First-principles data

Q: What does PBEsol give for monoclinic Be<sub>3</sub>ZnO<sub>3</sub>Se (Pm) (ε_[100] = +0.75%, uniaxial)?
A: The E(ε) − E(0) is 0.239 meV atom⁻¹ and the uniaxial stress (tension positive) is 1.060 GPa.

Task: estimate the PBE result for trigonal ZrTaNb<sub>4</sub>N<sub>6</sub> (P3m1) (+0.75% biaxial strain parallel to (0001)).
Answer: electronic DOS in a window of about ±0.4 eV centered on the Fermi energy 0.255 states/eV per atom

Q: What does PBEsol give for orthorhombic nickel trialuminide (Imm2) (using the TiAl<sub>3</sub> cell parameters)?
A: The electronic DOS in a window of about ±0.2 eV centered on the Fermi energy is 0.539 states/eV per atom and the average electron speed at the Fermi level is 6.774 10⁵ m/s.

Task: estimate the PBEsol result for hexagonal TaSiC<sub>2</sub> (P6<sub>3</sub>mc).
Answer: a-axis length 3.187 angstrom, lattice constant c 11.07 angstrom, ρ<sub>calc</sub> 7.948 g cm⁻³ and mean nearest-neighbor separation 1.956 angstrom

Q: What does rev-vdW-DF2 give for Sn2S3Se (P3m1)?
A: The average volume per atom is 23.8 A^3/atom.

Task: estimate the Stillinger-Weber (force field) result for tetragonal Zn<sub>3</sub>SSe<sub>2</sub> (I-4m2) (ε_[001] = -1%, uniaxial).
Answer: wavenumber of the lowest-lying optical phonon at the Brillouin zone centre (negative if imaginary) 93.81 cm^-1

Task: estimate the optB88-vdW result for monoclinic Hf<sub>2</sub>ZrSe<sub>5</sub>Te (Cm) (+3% biaxial strain parallel to (100)).
Answer: average volume per atom 27.6 A^3/atom

Q: What does GW (G0W0@PBE) give for cubic BaZrO3 (Pm-3m) (+0.8% uniaxial strain along [111])?
A: The theoretical minimum direct band gap is 4.823 eV.
Measurements on unstrained BaZrO3 (cubic perovskite, Pm-3m) find a smallest direct gap of 4.86 eV (UV-visible transmittance).

Q: What does PBEsol give for a 2D form of ordered HfSe<sub>0.75</sub>S<sub>1.25</sub> (-2.4% in-plane biaxial strain)?
A: The CBM depth below vacuum is 5.33 eV.

Q: What does r2SCAN give for hexagonal K<sub>5</sub>NaSe<sub>3</sub> (P-62m) (remark: doubtful: it includes the strain energy of another functional's geometry)?
A: The heat of formation is -1.12 eV/atom.

Task: estimate the HSE06@PBE result for orthorhombic HfSnO<sub>4</sub> (Cmmm) (ε_[100] = -1.2%, uniaxial).
Answer: theoretical minimum direct band gap 4.264 eV

Task: estimate the PBE result for tetragonal potassium hexachlorostannate(IV) (ε_[001] = -1.5%, uniaxial).
Answer: theoretical energy band gap 2.66 eV

Q: What does PBEsol give for hexagonal tantalum mononitride (P-62m) (+1% biaxial strain parallel to (0001))?
A: The a-axis length is 5.229 angstrom, the lattice constant c is 2.880 angstrom, the ρ<sub>calc</sub> is 14.24 g cm⁻³, the mean nearest-neighbor separation is 2.087 angstrom, the shortest N–X distance (X in the first shell) is 2.049 angstrom and the first-shell N bond distance (max.) is 2.161 angstrom.
As measured, unstrained TaN (hexagonal, P-62m) has a density of 14.36 g/cm³ (theoretical density). As measured, unstrained TaN (ε, hexagonal, P-62m) has a = 5.191, c = 2.906 Å.

Task: estimate the r2SCAN+rVV10 result for tetragonal YPd<sub>2</sub>Si<sub>2</sub> (I4/mmm).
Answer: theoretical energy band gap 0.00 eV
Experiment gives it a band gap of 0 eV (a metal, no gap).

Q: What does PET-MAD-S 1.6 (machine-learned potential) give for hexagonal Pd<sub>6</sub>Ge<sub>2</sub>Si (P-62m) (+2.4% biaxial strain parallel to (0001))?
A: The E(ε) − E(0) is 3.827 meV atom⁻¹ and the half-trace of the in-plane stress tensor (compression negative) is 1.561 GPa.

Q: What does PBEsol give for tetragonal CaCoNiP<sub>2</sub> (I-4m2) (+3.6% uniaxial deformation along [001], cell otherwise fixed)?
A: The magnetic moment per atom is 0.17 μB per atom.

Q: What does PET-MAD-S 1.6 (machine-learned potential) give for cubic ZrPdSn (F-43m)?
A: The average volume per atom is 21.4 A^3/atom.
In experiments on ZrPdSn (F-43m), the volume is 21.05 Å³/atom (diffraction).

Q: What does PW91 give for CoNi2Si6 (I4/mmm)?
A: The electronic DOS in a window of about ±0.2 eV centered on the Fermi energy is 0.150 states/eV per atom.

Q: What does HSE06@PBE give for trigonal Ga<sub>3</sub>P<sub>2</sub>As (P3m1) (ε_[0001] = +0.75%, uniaxial)?
A: The theoretical minimum direct band gap is 2.263 eV.

Q: What does r2SCAN+D3(BJ) give for orthorhombic MgCd<sub>2</sub>SnO<sub>4</sub> (Amm2) (ε_[010] = +2%, uniaxial)?
A: The direction-averaged hole mass m<sub>h</sub> (harmonic mean) is 0.749 m_0, the E(ε) − E(0) is 1.057 meV atom⁻¹ and the uniaxial stress (tension positive) is 1.238 GPa.

Task: estimate the BLYP result for tetragonal CaCu<sub>2</sub>Si<sub>2</sub> (I4/mmm) (pressure: 6 GPa).
Answer: electronic DOS in a window of about ±0.2 eV centered on the Fermi energy 0.287 states/eV per atom

Task: estimate the PBE result for orthorhombic CsPbIClBr (Pmmm).
Answer: direction-averaged hole mass m<sub>h</sub> (harmonic mean) 0.185 m_0

Q: What does PET-OMat-S (machine-learned potential) give for orthorhombic ordered NiGe<sub>0.5</sub>Si<sub>0.5</sub> (Pmn2<sub>1</sub>) (+2% biaxial strain parallel to (010))?
A: The average volume per atom is 13.1 A^3/atom.

Task: estimate the GLLB-SC result for Cd2ZnCl6 (C2/m) (+1.6% biaxial strain in the (010) plane) (remark: doubtful).
Answer: direction-averaged hole mass m<sub>h</sub> (harmonic mean) 1.661 m_0